First-principles data

compound	functional	lowest ω_opt(Γ) (< 0 if imaginary) [cm^-1]	average high-frequency dielectric constant	n_avg (long-wavelength limit, mean over directions)	measured
α-PbO2-type germania	PBEsol	188.3	4.527	2.128	GeO2 (P42/mnm): electronic permittivity = 4.1 (in the basal plane); GeO2 (amorphous): refractive index = 1.6